{"compound": "SnSSe", "space_group": "#186", "system": "Sb_{S}, 1 in 8", "experiment": "SnSSe (alloy, P-3m1): band gap = 1.59 eV (nanostructure, diffuse reflectance)", "method": "HSE06+D3(BJ)", "calculated largest Eg near the Fermi energy [eV]": 0.217, "calculated E_LUMO − E_HOMO [eV]": 0.000}